Calculated properties

When NdZn2Si2 (I4/mmm, tetragonal) (P = 2 GPa) is calculated with DFT (LDA), the net spin moment is 0.71 Bohr magnetons per atom.
We ran PET-MAD-S 1.6 (machine-learned potential) on W5Ge3 (P6_3/mcm, hexagonal) (+2.25% biaxial (0001) strain at constant perpendicular cell length) and found that its strain energy per atom is 24.42 meV per atom and its average of the two in-plane principal stresses (tension taken as positive) is 9.853 GPa.
We ran rigid-ion Morse (force field) on Ni4TiGeO8 (F-43m, cubic) (+2.25% biaxial (111) strain at constant perpendicular cell length) and found that its strain energy per atom is 13.12 meV per atom and its average of the two in-plane principal stresses (tension taken as positive) is 8.506 GPa.
We ran DFT-PBE on Au3Cu (Pm-3m, cubic) and found that its mean Fermi speed is 9.008 10⁵ m/s, its Drude plasma energy ħω_p averaged over directions is 7.187 eV and its ⟨ρλ⟩ (orientational average) is 10.34 10⁻¹⁶ Ω m².
When YAP (YAlO3) is calculated with DFT-PBEsol, the ΔE (vs. Pm-3m phase) is -131.5 meV per atom.
We ran PET-MAD-S 1.6 (machine-learned potential) on GaZn (P4/mmm) and found that its formation energy per atom is 0.11 eV per atom.
We ran DFT-PBEsol on ScGaAl6N8 (C2/m) (-0.75% biaxial strain in the (100) plane) and found that its electron effective mass m* is 0.62 m0.
When ordered Ta0.5Nb0.5N (Pc, monoclinic) is calculated with DFT-PBEsol (remark: doubtful), the electron effective mass m* is 0.55 m0.
We ran PET-MAD-S 1.6 (machine-learned potential) on InGa6YN8 (P-42m, tetragonal) and found that its lowest zone-centre optic mode frequency (negative when imaginary) is 115.3 cm-1.
When K5AgS3 (P-62m, hexagonal) (ε_biax = -3% in the (0001) plane) is calculated with MACE-MPA-0 (machine-learned potential), the atomic volume is 31.3 Å^3/atom.
When TiWSi4 (Amm2, orthorhombic) is calculated with DFT-r2SCAN (remark: doubtful: it includes the strain energy of another functional's geometry), the formation energy per atom is -0.17 eV per atom.
When ScBa2NbO6 (Amm2) is calculated with DFT-PBE (remark: doubtful), the electron effective mass m* is 1.65 m0.
We ran SCAN on TaWSe4 (P-3m1, trigonal) and found that its density of states N(E) averaged over approximately E_F ± 0.4 eV is 0.334 states/eV per atom.
When PtSi (P6_3mc, hexagonal) is calculated with rVV10, the density of states N(E) averaged over approximately E_F ± 0.2 eV is 0.354 states/eV per atom, the mean Fermi speed is 8.742 10⁵ m/s and the ΔE (vs. Pnma phase) is 175.2 meV per atom.
When SrCaGa2H2F8 (I4/mmm, tetragonal) (ε_biax = +2% in the (100) plane) is calculated with DFT-PBEsol (remark: doubtful), the electron effective mass m* is 2.70 m0.
When a nanosheet of HfSeTe is calculated with DFT (LDA), the work function is 5.04 eV.
When Mo3ReS6Se2 (P-6m2, hexagonal) (+1.5% uniaxial deformation along [1-100]) is calculated with PBE+D3(BJ), the density of states N(E) averaged over approximately E_F ± 0.4 eV is 0.238 states/eV per atom, the spin polarisation in the vicinity of the Fermi level is 18.38 %, the maximum site-projected spin moment is 0.321 μB, the strain energy per atom is 1.721 meV per atom and the σ_uniaxial (tensile > 0) is 2.071 GPa.
Experiment gives GeSe (gamma, hexagonal layered, P63mc) a highest zone-centre phonon of 269 cm⁻¹ (Raman spectroscopy). When rhombohedral GeSe is calculated with DFT-r2SCAN (remark: without LO-TO splitting), the highest-frequency Γ mode without LO–TO splitting is 187 cm-1.
When Sr2GeMnO6 (P-3m1, trigonal) is calculated with DFT-PBE (remark: not the ground state), the maximum site-projected spin moment is 2.794 μB.
When GaAlPSb (P3m1, trigonal) is calculated with DFT-PBE, the computed band-gap energy is 0.00 eV.
When AuAl (Cmmm, orthorhombic) is calculated with r²SCAN+D3(BJ), the atomic volume is 16.4 Å^3/atom.
When AgGaSSe (Pm) is calculated with PBE+D3(BJ), the atomic volume is 18.9 Å^3/atom.
Measurements on unstrained AlAs (F-43m) find a volume of 22.67 Å³/atom (diffraction). We ran CHGNet 0.3.0+D3(BJ) (machine-learned potential) on zinc-blende AlAs (F-43m) (-4.5% biaxial strain in the (001) plane) and found that its atomic volume is 22.1 Å^3/atom.
We ran DFT-HSE06 on KLiSe (P4/nmm, tetragonal) (+1.6% [100] uniaxial strain, lateral dimensions fixed) and found that its computed band-gap energy is 3.56 eV.